Calculated properties

Calculations on YPdGa2 (Cmcm) with hybrid DFT (HSE06) yield a calculated band gap Eg of 0.00 eV.

Calculations on In substituting for Mg in MgLa2Ir3Ge4 (P-4m2) (1 in 4) with BEEF-vdW (remark: doubtful: it includes the strain energy of another functional's geometry) yield a substitution energy of 0.58 eV.

Calculations on Hf2Pt2AlBi (No. 122) with DFT-PBEsol yield an electron effective mass of 0.62 mₑ.

With r2SCAN+D3(BJ)-ATM+SOC, we obtain for ordered WS1.4Se0.6 (No. 8) a calculated smallest direct gap of 1.605 eV. Experiment gives WS1.4Se0.6 (alloy, P63/mmc) an optical gap of 1.81 eV (1 layer, micro-photoluminescence peak).

Calculations on W substituting for Mo in HfZrMoN3 (P63mc) (1 in 8) with DFT (r2SCAN) yield a substitution energy of 0.19 eV.

Calculations on As substituting for P in ZnFePO5 (P-1) (1 in 4) with hybrid DFT (HSE06) yield a calculated highest occupied to lowest unoccupied eigenvalue gap of 3.414 eV, a total spin moment per cell of 0.000 μB and a max. atomic spin moment ms of 4.115 μB.

With rev-vdW-DF2, we obtain for Nb substituting for Mo in H2MoO3Cl2 (Pmn21) (1 in 4) a total spin moment per cell of 1.001 μB and a max. atomic spin moment ms of 0.436 μB.

Calculations on chlorine substituting for oxygen (4-fold site) in Na4MoN2O2 (No. 2) (1 in every 8 substituted) with PBEsol+DMFT yield a largest lasting magnetic moment of any d shell in the paramagnetic regime of 0.793 μB and a highest instantaneous on-site magnetic moment of the d electrons of 1.741 μB.

Calculations on the (001) surface of TaRh (P4/nmm) (11.9 Å film) with PBEsol+SOC yield a vacuum work function of 3.71 eV.

With HSEsol, we obtain for NbRu2Al (No. 225) a near-Fermi-level density of states (DOS, window half-width ≈ 0.4 eV) of 0.030 states/eV per atom.

With SevenNet-l3i5 (machine-learned potential), we obtain for LaRuCo2 (R3m) an elastic modulus C44 of 8.40 GPa, a Poisson's ratio (Hill) of 0.399, an aggregate compressional wave velocity VP of 4.107 km/s, a S-wave velocity of the polycrystalline material of 1.683 km/s and an elastic-constant Debye temperature TD of 214.9 K.

Calculations on SnGeSi (Imma) with PET-MAD-S 1.6 (machine-learned potential) yield a V/N of 25.7 Å^3/atom.

With hybrid DFT (HSE06), we obtain for CsK2At3 (No. 164) a calculated band gap Eg of 3.86 eV.

With hybrid DFT (HSE06), we obtain for a (101) film of Ta3WMn2 (≈12-Å-thick layer, film plane {310} in the underlying cubic frame, outermost Mn exchanged for Fe) a net spin moment of 0.19 Bohr magnetons per atom.

With SevenNet-l3i5+D3(BJ) (machine-learned potential), we obtain for PdPtSn2S8 (No. 2) a ΔHf of -0.44 eV per atom.

Calculations on Pd2Sn3 (0001) (No. 194) (19.5 Å thin film) with DFT (r2SCAN) yield a near-Fermi-level density of states (DOS, window half-width ≈ 0.2 eV) of 0.420 states/eV per atom.

Calculations on ordered In0.8Al0.2P0.8Sb0.2 (11-20) (No. 8) (6.3 Å thin film) with DFT (r2SCAN) yield a valence band maximum below the vacuum level of 5.25 eV.

Calculations on RbZnI3 (No. 12) with DFT-PBEsol yield a S-wave velocity of the polycrystalline material of 0.991 km/s and an elastic-constant Debye temperature TD of 95.71 K.

Calculations on Cu7Al3 (110) (No. 12) (3.6 Å thin film) with DFT (r2SCAN) (remark: doubtful: it includes the strain energy of another functional's geometry) yield a γ_surf of 1.60 J/m².

With DFT (r2SCAN), we obtain for ordered Sc2In0.5Al0.5 (No. 38) a near-Fermi-level density of states (DOS, window half-width ≈ 0.4 eV) of 1.075 states/eV per atom.

Calculations on Mn3Fe2Ge3 (No. 193) with DFT-PBEsol yield a lattice constant a of 6.997 Å, a c-axis length of 4.783 Å, a calculated density of 8.096 g/cm3, a mean distance to the closest neighbouring atom of 2.407 Å and an average distance between Fe and its 8 nearest neighbours of 2.442 Å.

Calculations on NiFe2Se4 (No. 12) with r2SCAN+rVV10 (remark: doubtful) yield a near-Fermi-level density of states (DOS, window half-width ≈ 0.2 eV) of 0.634 states/eV per atom, a spin polarization ratio near the Fermi energy of 0.48 % and a max. atomic spin moment ms of 3.010 μB.

With DFT (r2SCAN), we obtain for a neutral hydrogen vacancy (4-fold site) in CsNa2H3 (No. 71) (30-atom supercell) a total spin moment per cell of 1 μB and a max. atomic spin moment ms of 0.018 μB.

With HSE06+D3, we obtain for CdI2 (No. 12) a V/N of 37.2 Å^3/atom. Measurements on CdI2 (P3m1) find a volume of 35.47 Å³/atom (diffraction).

Calculations on the (11-20) surface of PbAl2ZrO6 (P-3m1) (5.2 Å film) with r2SCAN+rVV10 yield a γ_surf of 0.87 J/m².

With hybrid DFT (HSE06), we obtain for YBi2Cu3O6 (C2/m) a calculated density of 6.660 g/cm3, a mean distance to the closest neighbouring atom of 1.956 Å, a lattice constant a of 6.283 Å, a lattice parameter b of 10.88 Å, a c-axis length of 6.152 Å and a lattice angle β of the conventional cell of 109.9 °.

Calculations on BeZn3Se4 (R3m) with HISS yield a calculated band gap Eg of 3.22 eV.

Calculations on a (10-11) film of VB2 (about 8 Å thick, with Ta for the outermost V) with mBEEF yield a near-Fermi-level density of states (DOS, window half-width ≈ 0.2 eV) of 0.274 states/eV per atom.

Calculations on WPdNi4 (No. 216) with hybrid DFT (HSE06) yield a near-Fermi-level density of states (DOS, window half-width ≈ 0.4 eV) of 0.557 states/eV per atom.

With DFT (r2SCAN), we obtain for neutral antisite cadmium on the tin sublattice in Cd3Sn3WO12 (No. 146) (38-atom supercell) an average outward displacement of the defect's nearest neighbors of 0.166 Å and a maximum host-atom displacement Δr_max of 0.373 Å.

Calculations on potassium substituting for sodium in Na2B2Se7 (No. 2) (1 in every 8 substituted) with MACE-MPA-0 (machine-learned potential) yield a substitution energy of -0.57 eV.

Calculations on LaRhAsO (No. 129) with AM05 yield a calculated band gap Eg of 0.00 eV.